First-principles data

formula; symmetry; system; functional; result; measured
defect chalcopyrite Ga2HgSe4; I-4; -1% biaxial strain in the (001) plane; DFT (r2SCAN); "cell parameter a 5.753 Å; lattice parameter c 10.97 Å; ρ 5.999 g/cm³; average nearest-neighbor distance ⟨d_NN⟩ 2.457 Å; distance from gallium to the closest atom in its first coordination shell 2.420 Å; longest Ga–neighbour distance in the first coordination sphere 2.427 Å"; "unstrained Ga2HgSe4 (I-4): a = 5.711, c = 10.814 Å (powder XRD); unstrained Ga2HgSe4 (defect chalcopyrite, I-4): density = 6.18 g/cm³"
gamma-CuBr; -; -; DFT-PBEsol; "cell parameter a 5.589 Å; ρ 5.458 g/cm³; average nearest-neighbor distance ⟨d_NN⟩ 2.420 Å; distance from copper to the closest atom in its first coordination shell 2.420 Å; longest Cu–neighbour distance in the first coordination sphere 2.420 Å"; a = 5.69 Å (γ, 298 K), density = 5.05 g/cm³
Fe2GaSb; P21; -0.8% biaxial strain in the (001) plane; DFT-PBE; "cell parameter a 4.825 Å; unit-cell parameter b 4.886 Å; lattice parameter c 4.927 Å; ρ 8.669 g/cm³; average nearest-neighbor distance ⟨d_NN⟩ 2.496 Å; distance from antimony to the closest atom in its first coordination shell 2.526 Å"; -
ordered InP0.25As0.25Sb0.5; R3m; -1.5% biaxial strain in the (0001) plane; DFT-PBE; "cell parameter a 4.426 Å; lattice parameter c 44.54 Å; ρ 5.331 g/cm³; average nearest-neighbor distance ⟨d_NN⟩ 2.681 Å; distance from phosphorus to the closest atom in its first coordination shell 2.580 Å; longest P–neighbour distance in the first coordination sphere 2.667 Å"; -
ordered Pd2Ge0.75Si0.25; Pmm2; -; DFT-PBEsol; "cell parameter a 4.330 Å; unit-cell parameter b 5.567 Å; lattice parameter c 7.191 Å; ρ 10.51 g/cm³; average nearest-neighbor distance ⟨d_NN⟩ 2.506 Å"; -
MgZn5O6; P31m; -; DFT-PBE; "cell parameter a 5.694 Å; lattice parameter c 5.285 Å; ρ 5.004 g/cm³; average nearest-neighbor distance ⟨d_NN⟩ 1.996 Å; distance from magnesium to the closest atom in its first coordination shell 1.984 Å; longest Mg–neighbour distance in the first coordination sphere 1.993 Å"; -
24R-SiC; -; -2.4% biaxial strain in the (0001) plane; DFT-PBE; "cell parameter a 3.021 Å; lattice parameter c 61.02 Å; ρ 3.313 g/cm³; average nearest-neighbor distance ⟨d_NN⟩ 1.861 Å; distance from silicon to the closest atom in its first coordination shell 1.861 Å; longest Si–neighbour distance in the first coordination sphere 1.896 Å"; "unstrained SiC (21R, R3m): a = 3.08, c = 52.89 Å; unstrained SiC (hexagonal, P63mc): density = 3.17 g/cm³ (single crystal, specific gravity)"
V5B2Si; I4/mcm; +1% biaxial strain in the (001) plane; DFT (r2SCAN); "cell parameter a 5.815 Å; lattice parameter c 10.65 Å; ρ 5.614 g/cm³; average nearest-neighbor distance ⟨d_NN⟩ 2.190 Å; distance from vanadium to the closest atom in its first coordination shell 2.233 Å; longest V–neighbour distance in the first coordination sphere 2.662 Å"; unstrained V5B2Si (T2, I4/mcm): a = 5.81, c = 10.79 Å (X-ray powder diffraction)